First-principles data

Compound & Space group & Functional & Cell volume per atom [Å^3/atom] & experimental value \\
\hline
Sn2GeN4 & P2_1/m & PBEsol & 15.2 & - \\
PbO & Pmn21 & vdW-DF2 & 22.1 & PbO (P4/nmm): volume = 19.88 Å³/atom (300 K, diffraction) \\
Na3AgTa2Sb2O12 & R3 & PBE & 12.1 & - \\
Ti5C2N3 & C2/m & PBEsol & 9.5 & - \\